{"compound": "ZnFeCr4S8", "space_group": "F-43m, cubic", "method": "HSE03", "remark": "not the ground state", "largest spin moment on one atom [μB]": 3.485}
{"compound": "SrNi2Ge2O8", "space_group": "P-3c1, trigonal", "method": "r²SCAN", "largest spin moment on one atom [μB]": 1.980}
{"compound": "BaPbFeBiO6", "space_group": "F-43m", "system": "spins ferromagnetic", "method": "PBEsol", "largest spin moment on one atom [μB]": 2.462}
{"compound": "CePdGa6", "space_group": "P4/mmm", "method": "PBE", "largest spin moment on one atom [μB]": 0.640}
{"compound": "Na3LiCrO4", "space_group": "P-1", "method": "PBE+U", "largest spin moment on one atom [μB]": 1.960}
{"compound": "perovskite InCrO3", "method": "HSE06", "remark": "not the ground state", "largest spin moment on one atom [μB]": 2.443, "measured": "ordered moment = 2.5 μB (for Cr, 1.5 K, neutron powder diffraction)"}
{"compound": "cubic K2ReBr6", "space_group": "Fm-3m, cubic", "system": "biaxially strained by +1% in the (111) plane", "method": "optB86b-vdW", "remark": "not the ground state", "largest spin moment on one atom [μB]": 2.349}
{"compound": "LiCrPBr", "space_group": "P3m1, trigonal", "method": "PBE", "largest spin moment on one atom [μB]": 2.760}
{"compound": "Fe6TeSe5", "space_group": "R3, rhombohedral", "system": "pressure: 4 GPa", "method": "r²SCAN", "largest spin moment on one atom [μB]": 3.146}
{"compound": "TiCl3", "system": "atomically thin sheet", "method": "r²SCAN", "largest spin moment on one atom [μB]": 0.813}
{"compound": "Mn5Ni3Al5", "space_group": "R3m, rhombohedral", "method": "PBE", "largest spin moment on one atom [μB]": 2.690}
{"compound": "W13Co7Ni6", "space_group": "R-3m", "method": "PBE", "largest spin moment on one atom [μB]": 0.950}